DFT results

We ran DFT (r2SCAN) on hexagonal Zn3Ag in P63/mmc and found that its bulk modulus B is 103 GPa.
When orthorhombic GeS in Pnma is calculated with r2SCAN+D4, the bulk modulus B is 30 GPa. When GeS (Pnma) is measured, the bulk modulus is 40.7 GPa (alpha-SnS type).
When monoclinic V2CaO6 in C2/m is calculated with DFT (r2SCAN), the bulk modulus B is 34 GPa. Experiment gives V2CaO6 (C2/m) a bulk modulus of 49.1 GPa (powder, high-pressure synchrotron X-ray diffraction).
When hexagonal LiB in P63/mmc is calculated with DFT (r2SCAN), the bulk modulus B is 72 GPa. Measurements on LiB (P63/mmc) find a bulk modulus of 48 GPa.
When tetragonal NiBa4O5 in P4/nmm is calculated with r2SCAN+U, the bulk modulus B is 86 GPa.
We ran DFT (PBEsol) on hexagonal AuLiSb in P63/mmc and found that its bulk modulus B is 70 GPa.
When NaInGeSiAs4 in I-4 is calculated with r2SCAN+rVV10, the bulk modulus B is 57 GPa.
When orthorhombic Sc2O3 in Pna21 is calculated with DFT (r2SCAN), the bulk modulus B is 160 GPa. Experiment gives Sc2O3 (Ia-3) a bulk modulus of 189 GPa (powder, equation of state).
When Ca2AgSc2Ge2O8(AsO4) in I41/acd is calculated with DFT (r2SCAN), the bulk modulus B is 121 GPa.
When tetragonal PtZn2O3 in P-4m2 is calculated with DFT (r2SCAN), the bulk modulus B is 168 GPa.
We ran r2SCAN+rVV10 on hexagonal PbMg2As2 in P63/mmc and found that its bulk modulus B is 56 GPa.
We ran DFT (r2SCAN) on orthorhombic Mn2LaNTe2 in Imm2 and found that its bulk modulus B is 51 GPa.